Computed values

Within PBE+D3(BJ), orthorhombic BiNbSeTe3 [Pmn2_1] is found to have a V/N of 28.9 Å³/atom.
KTaO3 [Pm-3m] was studied in PET-MAD-S 1.6 (machine-learned potential), where its V/N equals 12.7 Å³/atom. Experimentally, it has a volume of 12.69 Å³/atom (298 K, diffraction).
Sc3Ga2N5 [I4/mmm] was studied in PET-MAD-S 1.6 (machine-learned potential), where its V/N equals 10.6 Å³/atom.
Within PET-OMat-S (machine-learned potential), RuAl2 [P-3m1] is found to have a V/N of 15.1 Å³/atom.
Within DFT-PBEsol, Heusler AlRu2Ti [Fm-3m] is found to have a V/N of 13.7 Å³/atom.
cubic BaClNaO6Sr [F-43m] was studied in PBE+D3(BJ), where its V/N equals 12.5 Å³/atom.
Within PET-MAD-S 1.6 (machine-learned potential), chalcopyrite AgGaS2 [I-42d] is found to have a V/N of 21.5 Å³/atom. Experimentally, AgGaS2 (I-42d) has a volume of 21.15 Å³/atom (diffraction).
Within DFT-PBE, orthorhombic GeHfSiTi [Pmmm] is found to have a V/N of 17.0 Å³/atom.
Within PET-OMat-S (machine-learned potential), tetragonal AlCoNbRu [P4mm] is found to have a V/N of 14.1 Å³/atom.
Within PET-OMAD-S+D3(BJ) (machine-learned potential), orthorhombic antimony selenide (Sb2Se3) [Pnma] is found to have a V/N of 24.6 Å³/atom. When Sb2Se3 (Pnma) is measured, the volume is 26.92 Å³/atom (diffraction).
orthorhombic O7TaY3 [Cmcm] was studied in DFT-PBEsol, where its V/N equals 13.0 Å³/atom. Experimentally, O7TaY3 (C2221) has a volume of 13.17 Å³/atom (diffraction).
Within MACE-MPA-0 (machine-learned potential), monoclinic HfO6Sr2Zr [P2_1/c] is found to have a V/N of 14.1 Å³/atom.
monoclinic silver carbonate was studied in PET-OMat-S (machine-learned potential), where its V/N equals 13.5 Å³/atom. Measurements on it find a volume of 12.57 Å³/atom (diffraction).
tetragonal Ge2LaNi2 [I4/mmm] was studied in PET-MAD-S 1.6 (machine-learned potential), where its V/N equals 17.1 Å³/atom.
BaSn [Cmcm] was studied in DFT-PBE, where its V/N equals 40.6 Å³/atom. Measurements on it find a volume of 38.53 Å³/atom (diffraction).
trigonal ordered In0.5Ga0.5P [P3m1] was studied in DFT-PBEsol, where its V/N equals 22.7 Å³/atom.
hexagonal Au7Cu2Zn3 [P-62m] was studied in DFT-PBE, where its V/N equals 16.3 Å³/atom.
antifluorite Rb2S [Fm-3m] was studied in DFT-PBE, where its V/N equals 40.0 Å³/atom. In experiments on Rb2S (Fm-3m), the volume is 37.31 Å³/atom (diffraction).
Within PET-OMat-S (machine-learned potential), IrPd2NiGe2 [P-4m2] is found to have a V/N of 14.9 Å³/atom.
Within DFT (LDA), cubic C3GeSi4 [P-43m] is found to have a V/N of 12.5 Å³/atom.
monoclinic zinc tungstate was studied in DFT-PBE, where its V/N equals 11.4 Å³/atom. As measured, it has a volume of 11.07 Å³/atom (293 K, diffraction).
rhombohedral AlLaO6ScY [R3] was studied in DFT-PBE, where its V/N equals 12.0 Å³/atom.
Within DFT (LDA), Ge3N4 [I-43d] is found to have a V/N of 10.9 Å³/atom.
ScAlO3 [R-3c] was studied in DFT (r2SCAN), where its V/N equals 9.4 Å³/atom. In experiments on ScAlO3 (Pnma), the volume is 9.30 Å³/atom (293 K, diffraction).